Simulation summary

With r2SCAN meta-GGA, we obtain for tetragonal KGdPd₆ (P4/mmm) a bulk modulus K of 98 GPa.
With r2SCAN meta-GGA, we obtain for orthorhombic VNiOs₂ (Cmcm) a bulk modulus K of 318 GPa.
Calculations on tetragonal V₅W₂Re (P4/mmm) with r2SCAN meta-GGA yield a bulk modulus K of 253 GPa.
With DFT (PBE), we obtain for HoIr2Si2 (I4/mmm) a bulk modulus K of 180 GPa.
Experimentally, GeSe (Pnma) has a bulk modulus of 37.9 GPa. Calculations on alpha-germanium selenide (Pnma) with r2SCAN+rVV10 yield a bulk modulus K of 29 GPa.
With r2SCAN meta-GGA, we obtain for NbVW2 (Immm) a bulk modulus K of 248 GPa.
With r2SCAN meta-GGA, we obtain for trigonal Cu₂ZnAl₂ (P3̄m1) a bulk modulus K of 118 GPa.
With r2SCAN meta-GGA, we obtain for V6PdSi (Pm-3) a bulk modulus K of 205 GPa.
Calculations on La2Rh5B4 (Fmmm) with r2SCAN meta-GGA yield a bulk modulus K of 186 GPa.
With r2SCAN+rVV10, we obtain for orthorhombic Sc₂ClF₅ (Amm2) a bulk modulus K of 54 GPa.
Calculations on rhombohedral PbPtCl₆ (lead hexachloroplatinate) (R3̄) with r2SCAN+rVV10 yield a bulk modulus K of 33 GPa.
Experiment gives AlBO3 (R-3c) a bulk modulus of 207.2 GPa (synchrotron powder XRD in a diamond anvil cell at room temperature). With DFT (PBE), we obtain for calcite-type aluminum orthoborate a bulk modulus K of 203 GPa.